## MgSnO3 (R3m), +1% biaxial strain in the (0001) plane
rev-vdW-DF2 results
ε$_⊥$ (normal to the (0001) plane): -1.235 %

## α-quartz SiO$_2$, +0.75% uniaxial strain along [0001]
PBEsol results
lattice parameter a: 4.955 angstrom
c-axis lattice parameter: 5.494 angstrom
mass per unit volume: 2.562 g/cm^3
⟨d$_{NN}$⟩: 1.621 angstrom
shortest Si–X distance (X in the first shell): 1.621 angstrom
distance from Si to its farthest first-shell neighbor: 1.625 angstrom
measured: unstrained SiO2 (α-quartz, P3121): a = 4.913, c = 5.405 Å, density 2.648 g/cm³

## Ag2InSb (I4/mmm), at 4 GPa
PBE results
mean atomic volume: 21.3 A^3/atom

## Mo2AsP (P-6m2)
PBEsol results
bulk resistivity × MFP, directional mean: 11.21 10⁻¹⁶ Ω m²
ρλ figure of merit for basal-plane transport: 12.83 10⁻¹⁶ Ω m²
c-axis resistivity scaling figure of merit (ρ$_{0λ}$): 8.951 10⁻¹⁶ Ω m²
Voigt-Reuss-Hill Poisson ratio ν$_{VRH}$: 0.255
polycrystalline longitudinal sound velocity: 6.880 km s⁻¹
polycrystalline transverse sound velocity: 3.947 km s⁻¹

## CdZnSi (P-6m2)
LDA results
electronic DOS in a window of about ±0.2 eV centered on the Fermi energy: 0.403 states/eV per atom

## In$_3$Al$_3$PAs$_5$ (Cm), -1.5% uniaxial strain along [001]
PBEsol results
distance from In to its farthest first-shell neighbor: 2.637 angstrom
strain averaged over the two transverse directions: 0.410 %

## RbSO2F (#11), (001)-plane biaxial strain: +2%, cell clamped out of plane
PBEsol results
remark: doubtful
orientationally averaged effective hole mass (harmonic average): 4.591 m0

## h-WO$_3$ (P6/mmm), +1.6% uniaxial strain along [0001]
PET-OMAD-S (machine-learned potential) results
E(ε) − E(0): 6.360 meV atom⁻¹
longitudinal stress in uniaxial tension (+) or compression (−): 8.270 GPa

## Cu$_3$In$_2$GaSe$_6$ (P-4m2)
SevenNet-0 (machine-learned potential) results
lowest optical phonon frequency at Γ (imaginary shown as negative): 31.34 cm⁻¹

## Li$_8$Eu$_7$Sn$_{10}$ (Cmmm)
PBE+U results
mean atomic volume: 27.1 A^3/atom

## ordered Sn$_{0.75}$Ge$_{0.25}$ (C2/c), -3.6% biaxial strain in the (001) plane
GFN1-xTB (tight binding) results
E(ε) − E(0): 30.23 meV atom⁻¹
average in-plane stress (tensile positive): -6.920 GPa

## Au$_5$Cu$_3$Sn$_8$ (C2/m)
r2SCAN results
heat of formation: -0.09 eV atom⁻¹

## GeSb$_2$Se$_2$Te$_2$ (I-4m2)
LAK results
computed E$_{gap}$: 0.00 eV

## IrCo2NiAl4 (Pmmm), -0.75% biaxial strain in the (001) plane
PBE results
electronic DOS in a window of about ±0.2 eV centered on the Fermi energy: 0.430 states/eV per atom
degree of spin polarisation around E$_F$: 16.23 %
highest spin moment of any atom: 0.351 μB

## Zr$_2$W$_3$N$_5$ (I4/mmm), on the lattice of Zr2Nb3N5
PBEsol results
electronic DOS in a window of about ±0.2 eV centered on the Fermi energy: 0.586 states/eV per atom

## ordered Mg$_{1.5}$Cd$_{0.5}$NI (Cmm2), +2.4% uniaxial strain along [010]
PET-OMat-S (machine-learned potential) results
mean atomic volume: 23.2 A^3/atom

## Ag2InAl3 (Fmm2)
MACE-MPA-0 (machine-learned potential) results
remark: without LO-TO splitting
top zone-centre optical mode: 245 cm⁻¹

## defect chalcopyrite CdGa$_2$Te$_4$, -0.75% uniaxial strain along [001]
PBEsol results
computed E$_{gap}$: 1.14 eV

## KScNb2O6 (Amm2)
PBEsol results
electronic DOS in a window of about ±0.2 eV centered on the Fermi energy: 0.327 states/eV per atom

## Co$_2$AgCu (P-6m2)
PBE results
remark: doubtful
⟨d$_{NN}$⟩: 2.569 angstrom

## ordered ZnTe$_{0.5}$S$_{0.25}$Se$_{0.25}$ (Amm2), at 6 GPa
HSE06@PBE results
computed E$_{gap}$: 1.93 eV

## ScTaO$_4$ (P-4m2)
PBEsol results
lowest optical phonon frequency at Γ (imaginary shown as negative): -125.0 cm⁻¹

## W$_2$MoTiSi$_5$ (Cm)
r2SCAN results
mean distance d$_{avg}$ of the 10 nearest atoms from the Ti site: 2.677 angstrom

## α-Sn (Fd-3m)
PBEsol results
remark: without LO-TO splitting
top zone-centre optical mode: 183 cm⁻¹
measured: Sn (diamond cubic (alpha-Sn), Fd-3m): highest zone-centre phonon 198 cm⁻¹ (film, 300 K, Raman spectroscopy)

## ScSb (Fm-3m), on the lattice of ScSe
LDA results
bulk modulus: 173 GPa

## LaLi2 (P6/mmm)
PBE results
mean atomic volume: 26.7 A^3/atom

## PbO, two-dimensional crystal
PBE0@PBE results
computed direct gap E$_g$,dir: 4.680 eV

## BN (F-43m), +2% biaxial strain in the (001) plane, other dimensions held
PBE results
⟨d$_{NN}$⟩: 1.591 angstrom
shortest B–X distance (X in the first shell): 1.591 angstrom
distance from B to its farthest first-shell neighbor: 1.591 angstrom

## LiAuI4 (P21/c), +1.5% biaxial strain in the (001) plane
LAK results
computed E$_{gap}$: 0.71 eV

## ZrSiC$_2$ (P3m1)
PET-OMat-S (machine-learned potential) results
c$_{11}$: 271.2 GPa
c$_{12}$: 88.99 GPa
c$_{13}$: 83.27 GPa
c$_{33}$: 337.3 GPa
c$_{44}$: -18.45 GPa

## PbTiS$_3$ (Pm-3m)
PET-OMat-S (machine-learned potential) results
mean atomic volume: 21.7 A^3/atom

## Cu$_6$GaSn (Pmm2), -1.6% biaxial strain in the (001) plane
PBEsol results
mean atomic volume: 12.8 A^3/atom